Simulation summary

| compound | space group | system | functional | remark | result | measured |
|---|---|---|---|---|---|---|
| orthorhombic NiGe | - | uniaxial [100] strain of +0.8% | DFT (PBEsol) | - | density of states N(E) averaged over approximately E_F ± 0.2 eV 0.299 states/eV per atom; energy relative to the unstrained structure 0.306 meV atom⁻¹; σ_uniaxial (tensile > 0) 1.222 GPa | - |
| FePd | Pm-3m | - | DFT (PBEsol) | not the ground state | density of states N(E) averaged over approximately E_F ± 0.2 eV 1.457 states/eV per atom; mean Fermi velocity ⟨v_F⟩ 2.797 10⁵ m/s; electron spin polarization in an energy window around E_F -84.25 %; maximum site-projected spin moment 3.039 μ_B; structural energy difference relative to the P63/mmc form 67.67 meV atom⁻¹ | FePd (CuAu type, P4/mmm): ordered moment = 2.9 μB (for Fe, ordered state) |
| AlB4Sb5 | R3m | - | DFT (PBE) | - | density of states N(E) averaged over approximately E_F ± 0.2 eV 0.126 states/eV per atom | - |
| BAlPSb | Pmm2 | - | r2SCAN meta-GGA | - | density of states N(E) averaged over approximately E_F ± 0.2 eV 0.272 states/eV per atom; mean Fermi velocity ⟨v_F⟩ 6.026 10⁵ m/s | - |
| alpha-Co | P63/mmc | - | WC | - | density of states N(E) averaged over approximately E_F ± 0.2 eV 0.852 states/eV per atom; electron spin polarization in an energy window around E_F -60.66 %; maximum site-projected spin moment 1.628 μ_B | ordered moment = 1.71 μB (powder, for Co) |
| Cd4SSeTe2 | Pm | - | rSCAN | - | density of states N(E) averaged over approximately E_F ± 0.2 eV 0.164 states/eV per atom | - |
| PdFe2Co | P3m1 | - | DFT (PBE) | - | density of states N(E) averaged over approximately E_F ± 0.2 eV 1.025 states/eV per atom; mean Fermi velocity ⟨v_F⟩ 2.458 10⁵ m/s; electron spin polarization in an energy window around E_F -69.75 %; maximum site-projected spin moment 2.759 μ_B | - |
| IrCoSi4 | P4/mmm | - | DFT (PBE) | - | density of states N(E) averaged over approximately E_F ± 0.2 eV 0.351 states/eV per atom | - |
| RuCo5 | P2/m | uniaxial [010] strain of +0.5% | revPBE | - | density of states N(E) averaged over approximately E_F ± 0.2 eV 1.349 states/eV per atom; electron spin polarization in an energy window around E_F -46.64 %; maximum site-projected spin moment 1.830 μ_B | - |
| HgZn2PAs | P4mm | - | r2SCAN+rVV10 | - | density of states N(E) averaged over approximately E_F ± 0.2 eV 0.297 states/eV per atom | - |
| PdPt3Ge4 | Pm | constrained to the Ni3PdGe4 lattice | DFT (PBEsol) | - | density of states N(E) averaged over approximately E_F ± 0.2 eV 0.230 states/eV per atom | - |
| Ga4N3As | Pmm2 | - | r2SCAN meta-GGA | doubtful: the k-mesh, or the interpolation on it, may be too coarse | density of states N(E) averaged over approximately E_F ± 0.2 eV 0.076 states/eV per atom | - |
| Cd3SSe2 | P-3m1 | - | DFT (PBE) | doubtful | density of states N(E) averaged over approximately E_F ± 0.2 eV 0.136 states/eV per atom | - |
| ZrSe2 | Fm-3m | - | GFN1-xTB (tight binding) | - | density of states N(E) averaged over approximately E_F ± 0.2 eV 1.068 states/eV per atom; mean Fermi velocity ⟨v_F⟩ 1.316 10⁵ m/s; structural energy difference relative to the P42/nmc form 25.30 meV atom⁻¹ | - |
| GeSi6C | Pm | - | SCAN | - | density of states N(E) averaged over approximately E_F ± 0.2 eV 0.065 states/eV per atom | - |
| ZrTiIr4 | F-43m | at 10 GPa | DFT (PBEsol) | - | density of states N(E) averaged over approximately E_F ± 0.2 eV 1.037 states/eV per atom | - |
| VW3 | Cmmm | - | r2SCAN meta-GGA | - | density of states N(E) averaged over approximately E_F ± 0.2 eV 0.461 states/eV per atom; mean Fermi velocity ⟨v_F⟩ 6.089 10⁵ m/s | - |
| HfWN2 | P-6m2 | - | DFT-LDA | - | density of states N(E) averaged over approximately E_F ± 0.2 eV 0.312 states/eV per atom; mean Fermi velocity ⟨v_F⟩ 2.842 10⁵ m/s | - |
| Zr3MoN4 | Cmmm | constrained to the Ti3MoN4 lattice | DFT-LDA | - | density of states N(E) averaged over approximately E_F ± 0.2 eV 0.275 states/eV per atom | - |
| Hf3Nb2N5 | R-3m | - | DFT-LDA | - | density of states N(E) averaged over approximately E_F ± 0.2 eV 0.327 states/eV per atom | - |
| InAuAl2P4 | Pmm2 | - | DFT (PBE) | - | density of states N(E) averaged over approximately E_F ± 0.2 eV 0.342 states/eV per atom | - |
| Co5Pd3 | Pm | -1% biaxial strain in the (100) plane | DFT (PBEsol) | - | density of states N(E) averaged over approximately E_F ± 0.2 eV 0.850 states/eV per atom; electron spin polarization in an energy window around E_F -62.24 %; maximum site-projected spin moment 1.810 μ_B; energy relative to the unstrained structure 2.953 meV atom⁻¹; average of the two in-plane principal stresses (tension taken as positive) -4.010 GPa | - |
| A15 Nb3Ge | Pm-3n | - | DFT-LDA | doubtful: the average over energy may be far from the value at the Fermi level itself, and can even change the other way | density of states N(E) averaged over approximately E_F ± 0.2 eV 1.433 states/eV per atom | - |
| Sc2ZrAs2Se2 | Pmmm | - | r2SCAN meta-GGA | - | density of states N(E) averaged over approximately E_F ± 0.2 eV 0.360 states/eV per atom | - |
| HfVSi2 | Pmn21 | - | DFT-LDA | - | density of states N(E) averaged over approximately E_F ± 0.2 eV 0.641 states/eV per atom | - |
| RuPI | P-6m2 | - | r2SCAN+rVV10 | - | density of states N(E) averaged over approximately E_F ± 0.2 eV 1.115 states/eV per atom | - |
| Ti4IrAg3 | P4/mmm | - | WC | - | density of states N(E) averaged over approximately E_F ± 0.2 eV 1.295 states/eV per atom | - |
| SrCdOsO4 | I4mm | - | r2SCAN meta-GGA | - | density of states N(E) averaged over approximately E_F ± 0.2 eV 0.382 states/eV per atom | - |
| In2Cu | I4/mmm | - | LAK | - | density of states N(E) averaged over approximately E_F ± 0.2 eV 0.352 states/eV per atom | - |
| LaVO3 | Pm-3m | - | DFT (PBEsol) | - | density of states N(E) averaged over approximately E_F ± 0.2 eV 0.544 states/eV per atom; electron spin polarization in an energy window around E_F 22.95 %; maximum site-projected spin moment 0.389 μ_B | LaVO3 (distorted perovskite): ordered moment = 1.3 μB (for V, 4.2 K, neutron diffraction) |
| GdCuPb | P63/mmc | - | r2SCAN meta-GGA | doubtful | density of states N(E) averaged over approximately E_F ± 0.2 eV 0.288 states/eV per atom; electron spin polarization in an energy window around E_F 10.63 % | - |
| WVS4 | P-6m2 | (10-10) in-plane biaxial strain of +3% | DFT-LDA | - | density of states N(E) averaged over approximately E_F ± 0.2 eV 0.506 states/eV per atom; electron spin polarization in an energy window around E_F -7.50 %; maximum site-projected spin moment 0.155 μ_B | - |